First-principles data

Crystal; Space group; System; Method; Calculated band gap [eV]; experiment
Sn4Ge3Si3; Imm2; -; DFT-PBEsol; 0.0; -
orthorhombic Hf2PtSi2; Immm, No. 71; -; DFT-HSE06; 0.0; -
tetragonal Ga4HfSc3Ta4; I4mm, No. 107; -4.5% uniaxial strain along [100], other dimensions held; DFT-PBEsol; 0.0; -
orthorhombic ordered Sn0.6Ge0.4; Imm2, No. 44; -; DFT-HSE06; 0.0; -
Y6Pt3Al2Ga; C2; -; DFT-r2SCAN; 0.0; -
Ni3Sn2Pb; R32; -; DFT-r2SCAN; 0.0; -
hexagonal BrCs; P6_3/mmc, No. 194; -; rMGGAC; 5.7; BrCs (Pm-3m): band gap 7.3 eV
cubic MnO6Pb2Te; Fm-3m, No. 225; on the lattice of Ba2MnTeO6; DFT-HSE06; 2.6; -